Q: What does r2SCAN give for Ca2MnN3 (space group #2) (remark: doubtful)?
A: The hole eff. mass (directional harmonic avg.) is 1.131 m₀.

Q: What does LDA+SOC give for calcium sulphide (space group #194)?
A: The calculated minimum direct band gap is 2.800 eV.
When CaS (Fm-3m) is measured, the smallest direct gap is 5.3 eV.

Task: estimate the LDA result for HfPd8 (space group #139).
Answer: density of electronic states g(E) within roughly 0.2 eV on either side of the Fermi level 0.969 states/eV per atom

Task: estimate the optPBE-vdW result for Ge3Bi2Te6 (space group #160) (at 4 gigapascals).
Answer: mean atomic volume 29.1 Å³ per atom
In the lab, Ge3Bi2Te6 (R3m) at ambient pressure shows a volume of 28.37 Å³/atom (diffraction).

Task: estimate the PET-OMat-S (machine-learned potential) result for Zr3VMoC5 (space group #8).
Answer: bulk modulus B 238 GPa

Task: estimate the r2SCAN result for NiTi (space group P-3) (+2% biaxial strain in the (0001) plane, other dimensions held).
Answer: mean nearest-neighbour distance 2.490 Å, d_min(Ni–first shell) 2.402 Å and maximum first-shell bond length around nickel 3.084 Å

Task: estimate the PET-MAD-S 1.6 (machine-learned potential) result for wolframite indium orthoniobate (ε_biax = +2% in the (001) plane, all other strains zero).
Answer: E_strained − E_unstrained 11.00 meV per atom and half-trace of the in-plane stress tensor (compression negative) 6.961 GPa

Task: estimate the r2SCAN0 result for Tl2HfCl4Br2 (space group C2/m).
Answer: calculated energy band gap 5.66 eV

Q: What does WC give for BaGa2B2O7 (space group #155)?
A: The calculated minimum direct band gap is 3.684 eV.

Task: estimate the LDA result for PtCu (space group #59) (remark: doubtful: it includes the strain energy of another functional's geometry).
Answer: heat of formation -0.06 eV/atom

Q: What does GW (G0W0@HSE06) give for CsSbN2 (space group #227) (at 4 gigapascals)?
A: The calculated minimum direct band gap is 2.608 eV.

Task: estimate the PBEsol result for Ta2NbN3 (space group #174) ((0001) plane strained biaxially by -0.75%).
Answer: density of electronic states g(E) within roughly 0.2 eV on either side of the Fermi level 0.107 states/eV per atom, E_strained − E_unstrained 2.699 meV per atom and half-trace of the in-plane stress tensor (compression negative) -5.057 GPa

Q: What does r2SCAN+D3(BJ)-ATM give for Pt3AgCu4 (space group Pmm2)?
A: The density of electronic states g(E) within roughly 0.2 eV on either side of the Fermi level is 0.447 states/eV per atom.

Q: What does vdW-DF3-opt1 give for TiNb3C4 (space group #25)?
A: The mean atomic volume is 11.7 Å³ per atom.

Q: What does r2SCAN give for ScNi2Pt2Au (space group #44) ((001) plane strained biaxially by +0.8%)?
A: The density of electronic states g(E) within roughly 0.2 eV on either side of the Fermi level is 0.728 states/eV per atom, the E_strained − E_unstrained is 1.550 meV per atom and the half-trace of the in-plane stress tensor (compression negative) is 2.132 GPa.

Q: What does PBEsol give for BaSr2S3 (space group #12)?
A: The relative energy E_rel (reference: Immm ordering) is -3.675 meV per atom.

Q: What does HISS give for K5AgO2Se (space group P4/mmm) (-2% uniaxial strain along [001])?
A: The calculated energy band gap is 3.27 eV.

Q: What does rMS-RPBEl give for Pb2CdSnS4 (space group #65) (remark: doubtful: it includes the strain energy of another functional's geometry)?
A: The heat of formation is -0.34 eV/atom.

Task: estimate the SCAN result for HgGaSe2 (space group #140) (at 8 gigapascals).
Answer: density of electronic states g(E) within roughly 0.2 eV on either side of the Fermi level 0.389 states/eV per atom

Q: What does r2SCAN give for TaNbAl6 (space group #123)?
A: The calculated energy band gap is 0.00 eV.

Q: What does HSE06@PBE give for Ga2AlAs3 (space group #119) ((001) plane strained biaxially by -1.2%)?
A: The calculated energy band gap is 1.73 eV.

Q: What does r2SCAN give for Al4InGaN2 (space group #187)?
A: The density of electronic states g(E) within roughly 0.2 eV on either side of the Fermi level is 0.169 states/eV per atom.

Task: estimate the MACE-MPA-0 (machine-learned potential) result for Ti2Ag3Al3 (space group Pmmm).
Answer: bulk modulus B 105 GPa

Task: estimate the optB88-vdW result for HfZr2TaSe8 (space group #10).
Answer: heat of formation -1.28 eV/atom

Task: estimate the BEEF-vdW result for LaMnSiN (space group P4/nmm).
Answer: density of electronic states g(E) within roughly 0.2 eV on either side of the Fermi level 0.430 states/eV per atom, spin polarization ratio near the Fermi energy 21.80 %, highest spin moment of any atom 1.710 μ_B, magnetocrystalline anisotropy per atom (positive favours an easy axis over an easy plane) 0.030 meV per atom, E_MCA/V (easy axis positive) 0.306 MJ/m³ and orbital moment m_orb of the most strongly magnetic element 0.023 μ_B

Q: What does PET-MAD-S 1.6 (machine-learned potential) give for Hf5Pt3 (space group #115)?
A: The wavenumber of the lowest-lying optical phonon at the Brillouin zone centre (negative if imaginary) is 49.39 cm⁻¹.

Q: What does rev-vdW-DF2 give for BaTaP2 (space group #166) (remark: doubtful: it includes the strain energy of another functional's geometry)?
A: The heat of formation is -0.82 eV/atom.

Q: What does MS0 give for La2Mn2Al2C (space group #12)?
A: The net magnetization is 0.84 Bohr magnetons per atom.

Q: What does LDA give for HfZr2N (space group Cmmm) (remark: doubtful: it includes the strain energy of another functional's geometry)?
A: The heat of formation is -1.12 eV/atom.

Task: estimate the r2SCAN result for CoPt2Cu3 (space group #47) (remark: without LO-TO splitting).
Answer: highest optical phonon frequency at Γ 233 cm⁻¹

Q: What does r2SCAN-L give for MoWSi2C4 (space group #156)?
A: The density of electronic states g(E) within roughly 0.2 eV on either side of the Fermi level is 0.452 states/eV per atom.

Task: estimate the PBEsol+DMFT result for CrPt5 (space group #6) (in the CrAu5 lattice).
Answer: maximum PM-phase persistent d-shell moment 3.958 μ_B and max. instantaneous d moment 4.108 μ_B